Calculated properties

Crystal & Symmetry & Method & Volume [Å^3/atom] & expt. \\
\hline
Hf$_{2}$NbCN$_{2}$ & I4mm & PBEsol & 11.4 & - \\
KLiTe & P4/nmm & r2SCAN+D3(BJ) & 29.1 & volume = 30.12 Å³/atom (diffraction) \\
aluminium & P4$_{1}$32 & EAM (force field) & 17.3 & Al (Fm-3m): volume = 16.41 Å³/atom (diffraction) \\
CsRbAu$_{2}$O$_{2}$ & Immm & r2SCAN & 25.6 & - \\
Cs4Sn2BrCl3I4 & C2/m & LDA & 39.6 & - \\
Hg3CdTe4 & Pc & PBEsol & 34.5 & - \\
SrBiF5 & C2/c & HSE06 & 14.7 & - \\
Fe$_{2}$CoNi$_{4}$ & I4/mmm & MEAM (force field) & 11.2 & - \\
Nb$_{2}$MoSi$_{2}$ & P4/mbm & r2SCAN & 15.3 & - \\
Nb2FeZn & Cmmm & PBEsol & 14.7 & - \\
BaAg4Sb2 & P42/mnm & WC & 23.5 & - \\
Hf$_{2}$NbSe$_{3}$Te$_{3}$ & P1 & rVV10 & 27.7 & - \\
Y$_{6}$Cu$_{2}$ZnAg$_{3}$ & I4mm & r2SCAN+D3(BJ) & 22.1 & - \\
CuAg$_{3}$Ge$_{2}$S$_{6}$ & P1 & PET-OMAD-S (machine-learned potential) & 20.5 & - \\
SnGe & P2$_{1}$ & HSE06 & 25.7 & - \\
hexagonal Pd2Ge & P-62m & HISS+SOC & 14.8 & - \\
SrCaAg & I4mm & r2SCAN & 34.1 & - \\
Sr6N2BiSb & Fm-3m & PET-MAD-S 1.6 (machine-learned potential) & 28.1 & - \\
Sc$_{5}$Fe & C2/m & r2SCAN+rVV10 & 21.4 & - \\
tantalum dihydride & Fm$\bar{3}$m & LDA & 7.4 & - \\
Sr$_{2}$Pd$_{3}$ZnAl$_{2}$Ga$_{2}$ & I2$_{1}$2$_{1}$2$_{1}$ & HSE06 & 20.4 & - \\
BaAuO2 & C2/m & TM & 23.0 & - \\
VNbO$_{4}$ & P$\bar{4}$2$_{1}$m & r2SCAN & 11.0 & - \\
Na$_{2}$PdZnO$_{4}$ & P2/m & vdW-DF & 11.7 & - \\
trilithium vanadate & P2/c & SevenNet-l3i5 (machine-learned potential) & 8.8 & Li3VO4 (Pmn21): volume = 10.65 Å³/atom (diffraction) \\
K2HfTiS4 & P2/m & r2SCAN & 21.4 & - \\
BaRuP & P4/nmm & PET-OMat-S (machine-learned potential) & 27.8 & - \\
WPd$_{5}$Cu$_{4}$ & P4/mmm & r2SCAN & 13.6 & - \\
TaNbMo$_{12}$ & R$\bar{3}$ & PET-OMat-S (machine-learned potential) & 16.1 & - \\
Cu2HfSe3 & P21/m & MACE-MPA-0+D3(BJ) (machine-learned potential) & 20.5 & - \\
MgCdSSe & Pmn21 & r2SCAN & 25.6 & - \\
SrIn$_{2}$I$_{4}$ & C2/m & SevenNet-0 (machine-learned potential) & 45.9 & - \\